Computed values

Formula; Symmetry; observed; Theory; Result
CsNaAgAs; #11; -; HSE06 hybrid DFT; "calculated smallest valence-to-conduction band separation at the same k-point 1.69 eV; calculated band gap with SOC 1.35 eV"
AgPtF₅; #15; -; HSE06 hybrid DFT; "calculated smallest valence-to-conduction band separation at the same k-point 1.34 eV; calculated band gap with SOC 1.41 eV; calculated direct gap E_g,dir with spin-orbit coupling included 1.41 eV"
Ba₃Sn₂P₄; #14; -; HSE06 hybrid DFT; "calculated smallest valence-to-conduction band separation at the same k-point 1.43 eV; calculated band gap with SOC 1.34 eV; calculated direct gap E_g,dir with spin-orbit coupling included 1.43 eV"
RbNaNpBr₆; #163; -; r²SCAN+rVV10; "calculated smallest valence-to-conduction band separation at the same k-point 1.68 eV; calculated band gap with SOC 1.51 eV"
CdZnPdF₆; #163; -; HSE06 hybrid DFT; calculated smallest valence-to-conduction band separation at the same k-point 4.20 eV
RbBiO2; C2/c; -; HSE06 hybrid DFT; "calculated smallest valence-to-conduction band separation at the same k-point 3.06 eV; calculated band gap with SOC 2.99 eV; calculated direct gap E_g,dir with spin-orbit coupling included 2.99 eV"
Na₆VBr₆Cl₂; #225; -; HSE06 hybrid DFT; calculated smallest valence-to-conduction band separation at the same k-point 4.27 eV
Sr₃Ga₃N₅; #2; -; GW (G0W0@r²SCAN); "calculated smallest valence-to-conduction band separation at the same k-point 2.76 eV; quasiparticle residue at the top of the valence band 0.76; quasiparticle renormalization factor Z at the CBM 0.81; calculated band gap with SOC 2.76 eV; calculated direct gap E_g,dir with spin-orbit coupling included 2.76 eV"
K₂IrTe₃O₁₂; #12; -; HSE06 hybrid DFT; calculated smallest valence-to-conduction band separation at the same k-point 1.70 eV
potassium copper phosphate (KCuPO₄); #4; -; HSE06 hybrid DFT; calculated smallest valence-to-conduction band separation at the same k-point 3.88 eV
KTlPb2Cl6; R3; -; HSE06 hybrid DFT; "calculated smallest valence-to-conduction band separation at the same k-point 4.21 eV; calculated band gap with SOC 3.00 eV; calculated direct gap E_g,dir with spin-orbit coupling included 3.03 eV"
CsKBeBr4; P21/m; -; r²SCAN+rVV10; calculated smallest valence-to-conduction band separation at the same k-point 5.39 eV
C₈H₇N₃O₂; #2; -; HSE06 hybrid DFT; "calculated smallest valence-to-conduction band separation at the same k-point 3.79 eV; calculated band gap with SOC 3.74 eV"
C₁₂H₂₄Ca₂N₆NiO₂₄; #2; -; HSE06 hybrid DFT; calculated smallest valence-to-conduction band separation at the same k-point 3.84 eV
AgPt2Se3; P-3m1; -; r2SCAN meta-GGA; "calculated smallest valence-to-conduction band separation at the same k-point 0.34 eV; calculated band gap with SOC 0.23 eV"
nickel thiogallate (NiGa₂S₄); #164; smallest direct gap = 1.71 eV (0 K, direct absorption edge against temperature); HSE06 hybrid DFT; calculated smallest valence-to-conduction band separation at the same k-point 2.09 eV